Simulation summary

crystal & space group & system & functional & remark & result & lab value \\
\hline
ScGaO3 & Cm & on the lattice of ScAlO3 & HSE03 & - & calculated minimum direct band gap 4.665 eV & - \\
Zn2HgS2Se & P3m1 & - & Stillinger-Weber (force field) & - & volume 22.3 Å³ per atom & - \\
TiMoN & Cmmm & - & PET-OMat-S (machine-learned potential) & without LO-TO splitting & highest Γ-point phonon frequency 678 cm-1 & - \\
EuNi7In6 & Ibam & - & PBE+U & - & volume 17.1 Å³ per atom & - \\
alpha-SnS & Pnma & +3% (100) biaxial strain & rev-vdW-DF2 & - & a 11.12 Å; length of lattice vector b 4.144 Å; unit-cell parameter c 4.447 Å; theoretical density 4.885 g cm⁻³; average nearest-neighbor distance 2.652 Å; d_min(Sn–first shell) 2.652 Å & SnS (orthorhombic, Pnma): a = 4.329 Å (a, setting, XRD, on the paper's own axes); unstrained SnS (orthorhombic, Pnma): density 5.08 g/cm³ \\
TaWMo2Se8 & Pmm2 & +2% (010) biaxial strain & GFN1-xTB (tight binding) & - & density of electronic states g(E) within roughly 0.4 eV on either side of the Fermi level 0.305 states/eV per atom; energy relative to the unstrained structure 8.084 meV/atom; avg. in-plane stress (+ = tension) 3.256 GPa & - \\
SnPtS2Se2 & - & 2D sheet, +2.4% in-plane biaxial strain & DFT (PBE) & - & harmonic average of the effective mass of holes over crystal directions 0.441 m₀; energy relative to the unstrained structure 12.00 meV/atom; mean in-plane 2D stress (positive = tensile) 2.012 N/m & - \\
RbCaInP2 & P-4m2 & ε_biax = +2.4% in the (001) plane, all other strains zero & MACE-MPA-0 (machine-learned potential) & without LO-TO splitting & highest Γ-point phonon frequency 262 cm-1 & - \\